Within PBEsol, cubic Sr3AlO (space group Pm-3m, No. 221) is found to have a lowest optical phonon at the zone centre (negative if imaginary) of 81.75 cm⁻¹. rhombohedral Bi2In2S (space group R-3m, No. 166) was studied in vdW-DF2, where its volume equals 33.1 Å³ per atom. Within PBEsol, trigonal CsCu3Se2 (space group P-3m1, No. 164) is found to have a theoretical band gap of 1.41 eV. hexagonal AgRu2 (space group P63/mmc, No. 194) was studied in r2SCAN, where its resistivity times mean free path, ρλ (along c) equals 11.99 10⁻¹⁶ Ω m². AuS2I (space group C2221) was studied in r2SCAN+D4, where its mean electron mass equals 0.45 electron masses. Within PBEsol, NbRu2Al (space group Fm-3m) (+1% uniaxial strain along [111]) is found to have a volume of 14.4 Å³ per atom. In the lab, unstrained NbRu2Al (Fm-3m) shows a volume of 14.43 Å³/atom (diffraction). Within PBEsol, cubic PdAg3 (space group Pm-3m, No. 221) is found to have a mean Fermi velocity of 8.874 10⁵ m/s, a Drude plasma energy (mean over directions) of 7.297 eV and a resistivity times mean free path, ρλ (mean over directions) of 9.742 10⁻¹⁶ Ω m². monoclinic InAlGa2Se6 (space group Cm, No. 8) was studied in PBEsol, where its transverse speed of sound in a polycrystal equals 2.159 km/s and its elastic Debye temperature equals 251.7 K.